Computed values

In the lab, unstrained MnAuSb (F-43m) shows an ordered moment of 4.2 μB (for Mn).
Task: estimate the DFT-PBEsol result for MnAuSb (manganese gold antimonide) (space group F-43m) (cell parameters taken from MnPtSb).
Answer: near-Fermi-level density of states (DOS, window half-width ≈ 0.2 eV) 0.497 states/eV per atom, mean carrier speed at the Fermi energy 4.709 10⁵ m/s, spin polarization near the Fermi level -45.76 % and largest local magnetic moment (spin contribution) 3.972 μB